Calculated properties

FeNiPd2 [P2/m, No. 10], at a pressure of 8 GPa / MN15-L / magnetization M 1.15 μB/atom
Hf5RhCo4 [P4/mmm] / PBEsol+DMFT / computed energy band gap 0.00 eV
Ni3Ag2In [C2] / r²SCAN / cell volume per atom 14.3 A^3/atom
CaFO [C2/m, No. 12] / optPBE-vdW / cell volume per atom 13.5 A^3/atom
Cu4Ni2Pd [P-1, No. 2] / HSE / computed energy band gap 0.00 eV
Ga2MnNi5 [I4/mmm, No. 139] / GGA-PBEsol (remark: not the ground state) / magnetization M 0.59 μB/atom
Se2SnTe2Zr [P2/m, No. 10] / PBEsol+SOC / computed energy band gap 0.00 eV
Ge4NdRh6 [P-6m2, No. 187], at a pressure of 8 GPa / r²SCAN / 589 nm reflectivity 52.93 % / real refractive index (589 nm) 3.447 / absorption index k at 589 nm 3.085 / real refractive index (193 nm) 1.871 / absorption index k at 193 nm 1.948
CaCoS2O8 [C2/m], spins parallel / LDA+U / maximum spin magnetic moment on a single atom 2.529 μB
PtS2 [P63mc, No. 186], with the lattice vectors of PbS2 / HSE12s / effective mass of electrons 0.41 m_e
AgCu2O10S2 [C2/m, No. 12] / PET-OMAD-S (machine-learned potential) (remark: doubtful: a label or description may not fit the structure that was computed) / cell volume per atom 12.3 A^3/atom
MgZn2 [C2/c, No. 15], (001) plane strained biaxially by +0.5% / PET-OMAD-S (machine-learned potential) / cell volume per atom 16.1 A^3/atom [expt.: unstrained MgZn2 (P63/mmc): volume 16.23 Å³/atom (diffraction)]